We ran r²SCAN on the (211) surface of Mn3Ni8Al5 (space group Pm-3m) and found that its surface energy γ is 2.1 J/m^2.
We ran r²SCAN on monoclinic Ba3YN3 (space group C2/m) and found that its theoretical energy gap is 1.1 eV.
We ran r2SCAN+U on orthorhombic CuZnO2 (space group Pnnm) and found that its ρ_calc is 5.85 g cm⁻³.
When orthorhombic ZrC2N4 (space group Pbca) is calculated with r2SCAN+rVV10, the volume per atom is 9 Å3/atom.
We ran r²SCAN on Zn2TiO4 (space group P4322) and found that its heat of formation is -2.4 eV per atom. When Zn2TiO4 (P4322) is measured, the formation enthalpy is -1649.8 kJ/mol (tetragonal, 298 K).
When tetragonal Cd2PCl (space group P-4m2) is calculated with r2SCAN+rVV10, the theoretical energy gap is 1.4 eV.
When the (100) surface of Zr9CoPd8CuPb9 (space group I-4m2) is calculated with r²SCAN, the work function is 4.2 eV.
When trigonal Cu5CoSc6O13 (space group P3m1) is calculated with r2SCAN+U (remark: the magnetic order is undecided), the max. atomic moment is 1.69 μ_B and the μ_0M_s is 0.00 T.
When orthorhombic SbI2Cl (space group Pnma) is calculated with r2SCAN+rVV10, the B_0 is 10 GPa.
We ran r2SCAN+rVV10 on rhombohedral ScInHfS5 (space group R3m) and found that its ρ_calc is 4.50 g cm⁻³, its E_hull (compound itself excluded from the hull) is 52 meV atom⁻¹ and its cohesive energy is 5.17 eV per atom.
When trigonal divanadium nitride (space group P-3m1) is calculated with r²SCAN, the volume per atom is 10 Å3/atom.
We ran r2SCANh on β-gallium sesquiselenide and found that its volume per atom is 25 Å3/atom. Measurements on it find a volume of 24.56 Å³/atom (diffraction).
We ran r2SCAN+rVV10 on 2H-tantalum disulphide (space group P63/mmc) and found that its volume per atom is 20 Å3/atom. As measured, TaS2 (P63/mmc) has a volume of 19.18 Å³/atom (diffraction).
We ran the RPA on formation and cohesion (on r2SCAN's orbitals) on B19 WIr (space group Pmma) and found that its RPA-calculated E_form is -0.31 eV per atom and its E_coh (RPA) is 8.15 eV per atom.
We ran r2SCAN+rVV10 on monoclinic Sc2MgGeP4 (space group Pm) and found that its heat of formation is -1.0 eV per atom.
When monoclinic Y3RuSb6 (space group P21/c) is calculated with r2SCAN+rVV10, the ρ_calc is 6.78 g cm⁻³, the E_hull (compound itself excluded from the hull) is 79 meV atom⁻¹, the cohesive energy is 4.50 eV per atom and the electronic DOS g(E_F) is 0.17 per eV per atom.
We ran r2SCAN+rVV10 on orthorhombic WNi3P5 (space group Imm2) and found that its volume per atom is 14 Å3/atom.
We ran r²SCAN on orthorhombic Cs2CdGe4 (space group Pmmn) (nonmagnetic calculation) and found that its volume per atom is 37 Å3/atom.
When a (113)-oriented tetragonal ZrNbFe4Sn2 surface (space group P4/mmm) is calculated with r2SCAN+rVV10, the surface energy γ is 2.0 J/m^2.
When Na2CdOF2 (space group I4/mmm) is calculated with HSE, the theoretical energy gap is 2.0 eV.
When hexagonal ReRu (space group P-6m2) is calculated with r²SCAN, the B_0 is 370 GPa.
When orthorhombic Nb5Ge4 (space group Pnma) is calculated with r²SCAN, the B_0 is 178 GPa.
When orthorhombic Mn2SBr2 (space group Cmcm) is calculated with r2SCAN+rVV10, the heat of formation is -1.1 eV per atom.
We ran r2SCAN+U+rVV10 on rhombohedral Zn2MnSnO6 (space group R3) and found that its heat of formation is -1.8 eV per atom.